Computed values

AM05 predicts that Sr2GeO4 (P21/c) (remark: doubtful: it includes the strain energy of another functional's geometry) has an enthalpy of formation of -2.5 eV atom⁻¹.
LDA predicts that a neutral Zr-on-Hf antisite in ordered Hf0.5Zr0.5Cr2 (F-43m) (24-atom cell) has an average DOS within approximately ±0.4 eV of the Fermi level of 0.829 states/eV per atom.
PET-OMat-S (machine-learned potential) gives Y4Ag2ZnAl (R-3m) (remark: without LO-TO splitting) a highest Γ-point phonon frequency of 222 cm^-1.
HSE12+SOC gives the Ba2F6Mg (10-10) surface (P-3m1) (9.9 Å film) an electron affinity of 0.5 eV.
HSE06 predicts that W replacing Ta in BiK3O9Ta2 (P-3m1) (1 in 4) has a theoretical maximum bandgap in the neighbourhood of the Fermi energy of 0.755 eV, a theoretical energy gap between occupied and unoccupied states of 0.640 eV, a net spin magnetic moment per cell of 1 Bohr magnetons and a max. atomic spin moment ms of 0.257 Bohr magnetons.
BEEF-vdW predicts that P replacing Se in CaCu2O4Sb2Se2 (P-1) (1 in 8) has an average DOS within approximately ±0.4 eV of the Fermi level of 0.357 states/eV per atom.
PBEsol+U gives As replacing Ge in spinel nickel orthogermanate (1 in 4) (remark: doubtful: the moment doesn't fit the electron count, so bands are partly filled on this k-mesh) a net spin magnetic moment per cell of 15.17 Bohr magnetons and a max. atomic spin moment ms of 1.778 Bohr magnetons.
r2SCAN0 predicts that Al2CaO6Si (Cc) has a theoretical maximum bandgap in the neighbourhood of the Fermi energy of 8.026 eV and a theoretical energy gap between occupied and unoccupied states of 8.026 eV.
optB88-vdW gives BaCl4Pb (P4/mmm) a theoretical bandgap energy of 3.2 eV.
HSE06 predicts that the cubic cesium sodium iron chloride (110) surface (10.9 Å film) has a theoretical bandgap energy of 2.7 eV. Measurements on Cs2NaFeCl6 (Fm-3m) find an optical gap of 2.48 eV (at 90 K, by optical absorption, on a single crystal).
BEEF-vdW gives the Nb2Ta6Ti (10-10) surface (P-3m1) (8.0 Å film) a surface energy of 2.7 J m⁻².
PET-OMat-S (machine-learned potential) gives a neutral vanadium-on-Fe antisite in FeMoV6 (Pm-3) (32-atom cell, from the pure elements) a formation enthalpy of 0.7 eV.
HSE06 gives P replacing Se in Cd3S2Se2Zn (Cmm2) (1 in 8) (remark: doubtful: a missing or small moment may come from starting with too little spin, or none) a theoretical energy gap between occupied and unoccupied states of 0.000 eV.
r2SCAN gives a neutral missing Zr atom in a sheet of BrHSZr (48-atom cell) a height difference Δz between the highest and lowest atoms of 3.850 angstrom, an average nearest-neighbor outward relaxation at the defect site of -1.608 angstrom and a maximum host-atom displacement of 2.407 angstrom.
HSE06 gives Si replacing Al in NiAs-type aluminium arsenide (1 in 18) a ΔE_sub of 1.2 eV.
rVV10 predicts that a nanosheet of AgP2S6V (P2/c) (2 layers) (remark: not the ground state) has an average DOS within approximately ±0.2 eV of the Fermi level of 0.226 states/eV per atom, a spin polarization around the Fermi energy of 90.96 % and a max. atomic spin moment ms of 1.713 Bohr magnetons.
rev-vdW-DF2 predicts that Se substituting for I (next to 2 I) in SbI3Cl8 (P-1) (11.1% Se) has a net spin magnetic moment per cell of 1 Bohr magnetons and a max. atomic spin moment ms of 0.169 Bohr magnetons.
HSE06 predicts that Te replacing As in a sheet of AsP3 (1 in 12) has a lattice constant a of 3.327 angstrom, a lattice parameter b of 5.815 angstrom, a height difference Δz between the highest and lowest atoms of 2.152 angstrom, a doped-site bond distance d_avg, averaged over the 3 nearest neighbours of 2.702 angstrom and a relative change in area per atom of 0.480 %.
HSE06 predicts that AsGa7P6 (R3m) has a theoretical maximum bandgap in the neighbourhood of the Fermi energy of 2.015 eV and a theoretical energy gap between occupied and unoccupied states of 2.015 eV.
PBEsol gives K2I3Br (C2/m) (remark: doubtful) a hole effective mass mh* harmonically averaged over directions of 1.640 m_e.
AM05 predicts that AlInLa2Zn2 (Cm) has an average DOS within approximately ±0.4 eV of the Fermi level of 0.644 states/eV per atom.
r2SCAN+D3(BJ) predicts that a neutral S-on-W antisite (site 1 of 2) in MoS8TaW2 (P1) (24-atom cell) has an average DOS within approximately ±0.4 eV of the Fermi level of 0.155 states/eV per atom.
r2SCAN gives the Y2Zn3Zr (10-10) surface (P-3m1) (12.6 Å film) a surface energy of 1.4 J m⁻².
PBEsol+DMFT predicts that a neutral missing Ti atom (next to 3 N) in CGaNTi3 (P-3m1) (48-atom cell) has a largest long-lived d-shell local moment in the paramagnetic state of 0.109 Bohr magnetons and a maximum instantaneous local moment of a d shell of 1.536 Bohr magnetons.